{"formula": "B2 ScRu", "sg": "Pm-3m, cubic", "case": "ε_biax = -0.75% in the (001) plane", "experiment": "unstrained ScRu (Pm-3m): volume 16.43 Å³/atom (diffraction)", "xc": "CHGNet 0.3.0 (machine-learned potential)", "mean atomic volume [A^3/atom]": 16.5}
{"formula": "cubic Sr2HfSnO6", "sg": "Fm-3m, cubic", "case": "6 GPa", "xc": "GGA-PBE", "remark": "doubtful", "reciprocal of the direction-averaged inverse hole effective mass [mₑ]": 1.192}
{"formula": "orthorhombic AlB3N3As", "sg": "Pmm2, orthorhombic", "xc": "HSE06@PBE", "calculated smallest direct gap [eV]": 1.776}
{"formula": "cubic K4SnS4", "sg": "P-43m, cubic", "xc": "PET-MAD-S 1.6 (machine-learned potential)", "remark": "without LO-TO splitting", "highest optical phonon frequency at Γ [cm⁻¹]": 328}
{"formula": "cubic H4NBr", "sg": "P-43m, cubic", "experiment": "H4NBr (solid, Pm-3m): Debye temperature 223 K", "xc": "r²SCAN+rVV10", "Poisson's ratio (Voigt–Reuss–Hill average)": 0.265, "polycrystalline P-wave velocity [km/s]": 4.069, "vt (polycrystal) [km/s]": 2.300, "elastic Debye temperature θD [K]": 347.9}
{"formula": "orthorhombic Ta2NbPO10", "sg": "Amm2, orthorhombic", "xc": "PET-MAD-S 1.6 (machine-learned potential)", "remark": "without LO-TO splitting", "highest optical phonon frequency at Γ [cm⁻¹]": 1071}
{"formula": "L12 ScAl3", "xc": "PET-OMAD-S (machine-learned potential)", "mean atomic volume [A^3/atom]": 16.9}
{"formula": "orthorhombic Cd3SeTe2", "sg": "Imm2, orthorhombic", "xc": "Stillinger-Weber (force field)", "remark": "without LO-TO splitting", "highest optical phonon frequency at Γ [cm⁻¹]": 237}